Simulation summary

Calculations on Rh2Cu3 in R-3m (+1.5% biaxial strain in the (0001) plane, other dimensions held) with r2SCAN meta-GGA yield a computed energy band gap of 0.00 eV.
With HSE06 hybrid DFT, we obtain for β-Y₂Si₂O₇ in C2/m, No. 12 a computed minimum vertical band gap of 6.607 eV.
Calculations on Pd₂Au₇ in P3̄1m, No. 162 with DFT (PBEsol) yield an enthalpy of formation of -0.06 eV/atom.
With optB86b-vdW, we obtain for Ta₂WN₃ in Amm2, No. 38 a volume per atom of 10.6 Å^3/atom.
With PET-OMAD-S (machine-learned potential), we obtain for NbO2 in C2/m a volume per atom of 13.1 Å^3/atom. Experimentally, NbO2 (I41/a) has a volume of 11.68 Å³/atom (diffraction).
With DFT (PBEsol), we obtain for SrMgPtGe₂ in I4̄m2, No. 119 ((001) biaxial strain, ε = +1.5%) a min. optical phonon freq. at Γ (imag. as negative) of 66.33 cm^-1.
Calculations on VPt₅ in Cmmm, No. 65 with MS-B86bl (remark: doubtful: it includes the strain energy of another functional's geometry) yield an enthalpy of formation of -0.40 eV/atom.
With AM05, we obtain for ZrAl2Si in Cmcm a volume per atom of 16.5 Å^3/atom.
Calculations on BiGaS₃ in P2₁/m, No. 11 with DFT-LDA (remark: doubtful: it includes the strain energy of another functional's geometry) yield an enthalpy of formation of -0.55 eV/atom.
Calculations on Hf₈Rh₂AgAu in I4/mmm, No. 139 ((110) biaxial strain, ε = -3%) with DFT (PBEsol) (remark: without LO-TO splitting) yield a highest optical phonon frequency at Γ of 185 cm^-1.
With HSE06 hybrid DFT, we obtain for Au2GaAlSe4 in I-42m a computed minimum vertical band gap of 0.391 eV and a hole conductivity effective mass (directional harmonic mean) of 0.135 mₑ.
Calculations on PbGe₂S₆ in Fdd2, No. 43 with TASK (remark: doubtful: the result may owe much to the strain of another method's geometry) yield a computed energy band gap of 1.09 eV.
With DFT-LDA, we obtain for LuTi2Ga4 in I4/mmm (remark: doubtful: it includes the strain energy of another functional's geometry) an enthalpy of formation of -0.57 eV/atom.
With DFT (PBEsol), we obtain for TiCrMo in Imma a min. optical phonon freq. at Γ (imag. as negative) of 163.9 cm^-1.
With r2SCAN meta-GGA, we obtain for Cd4SSe2Te in R3m (remark: without LO-TO splitting) a highest optical phonon frequency at Γ of 272 cm^-1.
Calculations on Hf₂TiTe₆ in P3̄m1, No. 164 ((0001) biaxial strain, ε = -2%) with r2SCAN+D3(BJ) yield a lattice parameter a of 3.831 Å, a c lattice constant of 20.29 Å, a ρ_calc of 7.540 g/cm³, an average distance from each atom to its closest neighbor of 2.827 Å, a smallest first-neighbour distance of tellurium of 2.773 Å and a distance from tellurium to the furthest atom in its first coordination sphere of 2.856 Å.